First-principles data

Formula & Space group & System & Theory & Remark & Theoretical E_g (direct) [eV] & expt. \\
\hline
rhombohedral PbB2GeO6 & No. 148 & +3% biaxial strain in the (0001) plane, other dimensions held & PBE & - & 3.442 & - \\
PtSSe & - & 2D sheet, +1% biaxial strain in its plane & LDA & - & 1.599 & - \\
zincblende zinc sulphide & No. 216 & +2.4% biaxial strain in the (001) plane & PBEsol0 & - & 3.547 & unstrained ZnS (sphalerite, F-43m): band gap 3.6 eV \\
hexagonal copper scandium oxide & No. 194 & on the lattice of CuInO2 & GW (G0W0@PBEsol) & - & 3.559 & unstrained CuScO2 (3-layer polytype, R-3m): optical gap 3.88 eV (powder, UV-vis absorption spectra) \\
orthorhombic B4N3As & No. 25 & on the lattice of B4N3P & LDA & - & 0.399 & - \\
tungsten disulfide & - & 2D sheet, +1% biaxial strain in its plane & GFN1-xTB (tight binding) & - & 1.991 & - \\
trigonal In2Ga2SSe3 & No. 156 & -3% biaxial strain in the (0001) plane, other dimensions held & PBE+D3(BJ) & - & 1.036 & - \\
trigonal GeBi2Sb2Te7 & No. 164 & -3% uniaxial strain along [11-20] & rev-vdW-DF2 & - & 0.169 & - \\
cubic sodium oxide & No. 224 & - & PBE & - & 0.639 & - \\
hexagonal MgGa2SiO6 & No. 187 & at 3 GPa & HSE03 & - & 1.968 & - \\
germanium telluride & - & 2D sheet, +1% biaxial strain in its plane & HSE06@PBE & - & 1.274 & - \\
BN & F-43m & +1% biaxial strain in the (001) plane & GW (G0W0@LDA) & - & 10.72 & BN (hexagonal (h-BN), P63/mmc): smallest direct gap 6.45 eV (film, doped, 300 K, photocurrent excitation spectroscopy) \\
monoclinic rubidium hydroxide & No. 11 & +1.5% biaxial strain in the (010) plane, other dimensions held & LDA & - & 3.284 & - \\
rhombohedral In2GaAlO6 & No. 146 & +3% uniaxial strain along [11-20] & HSE06@PBE & - & 3.615 & - \\
InGaAl2N4 & P-42m & at 2.5 GPa & GW (G0W0@PBEsol) & - & 2.804 & - \\
monoclinic SiCO4 & No. 3 & -1.2% biaxial strain in the (010) plane & HSE06@PBE & - & 8.768 & - \\
monoclinic Sc2GaAlO6 & No. 8 & -2% uniaxial strain along [010] & r2SCAN+D3(BJ)-ATM & - & 3.440 & - \\
spinel magnesium indium oxide & No. 227 & at 15 GPa & r²SCAN & - & 3.052 & - \\
3R-MoTe2 & R3m & - & PBE0+SOC & - & 1.845 & MoTe2 (P63/mmc): smallest direct gap 1.06 eV (roughly, as the A exciton's energy, at an unstated temperature, by spectroscopic ellipsometry, on exfoliated multilayer flakes) \\
tetragonal RbCaInP2 & No. 115 & -1.2% biaxial strain in the (001) plane & HSE06@PBE & - & 1.737 & - \\
hexagonal InB3N4 & No. 187 & - & HSE06@PBE & - & 1.478 & - \\
Ga2TeSe & P3m1 & at 6 GPa & revPBE+D3(BJ) & doubtful: the gap is so narrow that the bands may be crossed or inverted & 0.488 & GaTe0.5Se0.5 (alloy, monoclinic, C2/m): band gap 1.8 eV (nanostructure, photoluminescence) \\
orthorhombic SnGeSi2O8 & No. 35 & -1% biaxial strain in the (001) plane & PBE & - & 1.933 & - \\
hexagonal InGaSSe & No. 187 & +1.5% biaxial strain in the (0001) plane & LDA & doubtful: the gap is so narrow that the bands may be crossed or inverted & 0.132 & - \\
TiSiO4 & C2 & +0.5% biaxial strain in the (001) plane & RPBE & - & 3.884 & - \\
hexagonal MoSSe & No. 187 & +1.8% shear strain between [1-100] and [11-20] & GFN1-xTB (tight binding) & - & 0.572 & - \\
trigonal palladium thiophosphate & No. 164 & +3% uniaxial strain along [1-100] & HSE06@PBE & - & 2.726 & - \\
dolomite-type BaB2TiO6 & - & - & r2SCAN0 & - & 5.391 & - \\
trigonal B2NP & No. 156 & +1% biaxial strain in the (11-20) plane & HSE06@PBE & - & 1.639 & - \\
trigonal GaAl2Sb3 & No. 156 & - & PBEsol & - & 0.313 & - \\
21R-silicon carbide & No. 160 & -1% uniaxial strain along [1-100] & PBEsol & - & 2.817 & unstrained SiC (cubic, F-43m): smallest direct gap 6.0 eV (300 K) \\
Al4PAs3 & R3m & - & GW (G0W0@PBE) & - & 2.805 & - \\